K2TeOF4 [Cmcm, No. 63] by DFT-PBEsol → computed minimum direct energy gap 4.962 eV
Y3ReB7 [Cmcm, No. 63], -0.8% (001) biaxial strain by DFT-PBEsol → lattice parameter along the a axis 3.473 Å, b lattice parameter 15.56 Å, unit cell dimension c 9.338 Å, theoretical density 6.956 g/cm^3, nearest-neighbor distance averaged over all atoms 2.070 Å, smallest first-neighbour distance of boron 1.762 Å; vs expt.: Y3ReB7 (Cmcm): a = 3.537, b = 15.859, c = 9.396 Å (diffraction, on the paper's own axes)
Bi2Te3 (bismuth(III) telluride) [R-3m, No. 166], -1.5% (0001) biaxial strain by DFT (LDA) → energy difference ΔE with respect to the unstrained lattice 3.311 meV per atom, average in-plane normal stress (+ tensile, − compressive) -1.093 GPa
LaY5Al2O12 [Cm], +1.12% shear strain between [001] and [010] by DFT-r2SCAN → electron effective mass 0.57 mₑ
Na2HCl [R-3m, No. 166], -1% (10-10) biaxial strain by DFT-PBE → static k value 9.8
Hf2SnGeO8 [Cmmm, No. 65], under biaxial strain of +1% in the (001) plane, other dimensions fixed by DFT-PBEsol → static k value 19.9
cubic double perovskite caesium silver antimony iodide by PBE0@PBE → computed minimum direct energy gap 2.631 eV
Li6CO [P-6m2, No. 187] by MACE-MPA-0 (machine-learned potential) → enthalpy of formation -0.40 eV per atom
SnGeO4 [Cmmm, No. 65] by revPBE (remark: without LO-TO splitting) → maximum zone-center phonon frequency (no LO-TO splitting) 725 cm^-1
Sn2CSi5 [Cmm2, No. 35], uniaxial strain ε = -3% along [100] by DFT-PBEsol → computed bandgap 0.00 eV
Pd4GeSi3 [Pm, No. 6] by DFT-PBEsol → atomic volume 14.9 Å^3/atom
MoVSe4 [P-6m2], on the lattice of MoVS4 by r2SCAN+rVV10 → magnetic moment per atom 0.16 μB per atom
Al2SeS [P-6m2] by PBE+D3(BJ) (remark: without LO-TO splitting) → maximum zone-center phonon frequency (no LO-TO splitting) 483 cm^-1
CsLaCl4 [R-3m] by SevenNet-0 (machine-learned potential) → atomic volume 34.6 Å^3/atom
CdZn2S3 [P3m1], +2.4% biaxial strain in the (0001) plane by Stillinger-Weber (force field) → atomic volume 21.9 Å^3/atom
AuPO2 [R-3m, No. 166] by DFT-PBEsol (remark: doubtful) → theoretical density 8.395 g/cm^3
RuFeBr6, atomically thin sheet, in-plane ε_xx = ε_yy = +0.8% by DFT-HSE06 (remark: doubtful) → computed bandgap 0.00 eV
Ba2HgFeS4 [P4/mmm, No. 123] by DFT-r2SCAN → DOS at E_F 0.264 states/eV per atom, spin polarization around the Fermi energy -79.10 %, maximum spin magnetic moment on a single atom 2.927 μB
Mo4IrPt3 [Pmm2, No. 25], -1.5% (001) biaxial strain by DFT (LDA) (remark: doubtful) → energy difference ΔE with respect to the unstrained lattice 14.28 meV per atom
Fe2Co5Pt3 [P3m1] by EAM (force field) → K_0 190 GPa
SbVSe4 [P-6m2, No. 187] by PBE+D3(BJ) → D(E) averaged from about 0.2 eV below to about 0.2 eV above E_F 0.430 states/eV per atom, spin polarization around the Fermi energy -23.55 %, maximum spin magnetic moment on a single atom 0.965 μB
MAX-phase Ti2CGe by DFT-PBE → enthalpy of formation -0.85 eV per atom
Li4SrSe2Br2 [P4/mmm] by DFT-r2SCAN → electron effective mass 0.65 mₑ
ScBAs2 [Cm], -1.5% biaxial strain in the (001) plane by DFT-PBE (remark: doubtful: the average over energy may be far from the value at the Fermi level itself, and can even change the other way) → D(E) averaged from about 0.4 eV below to about 0.4 eV above E_F 0.252 states/eV per atom